TaWS2Se2 (P-6m2, no. 187), neutral tantalum vacancy defect, 24-atom simulation cell | DFT (PBE) | D(E) averaged from about 0.4 eV below to about 0.4 eV above EF 0.373 states/eV per atom
barium disilicide (P6/mmm, no. 191), substitutional strontium on the barium site, on 1 of 12 sublattice sites | DFT (PBEsol) | D(E) averaged from about 0.4 eV below to about 0.4 eV above EF 0.523 states/eV per atom
Nb3Ir (Pm-3n), Au substituting for Ir, 1 in 8 | PET-OMat-S (machine-learned potential) | substitution energy E_sub 1.40 eV
ordered Ge0.5Sn0.5C (R3m, no. 160) | DFT (PBEsol) | D(E) averaged from about 0.2 eV below to about 0.2 eV above EF 0.062 states/eV per atom
CaFe2Si4O12 (C2) | DFT (PBEsol) (remark: not the ground state) | maximum spin magnetic moment on a single atom 3.823 Bohr magnetons
stannic oxide (P42/nmc, no. 137) | PBE0 | calculated bandgap energy 3.35 eV [measured: SnO2 (rutile, P42/mnm): band gap 3.8 eV (powder, UV-vis-NIR diffuse reflectance)]
InBP2, film, in (11-20) orientation,, ≈7-Å-thick layer with the outermost P substituted by Sb, indices in the ordered crystal's lattice basis | DFT (PBEsol) | calculated bandgap energy 0.45 eV
GaAl6P5As2 (R3m, no. 160), substitutional germanium on the arsenic site (next to 4 Al), on 1 of 6 sublattice sites | DFT (PBE) | lattice parameter a 3.931 Å | c-axis lattice parameter 67.94 Å | mean distance between the dopant and its 4 nearest neighbours 2.460 Å | relative change in volume per atom 0.220 %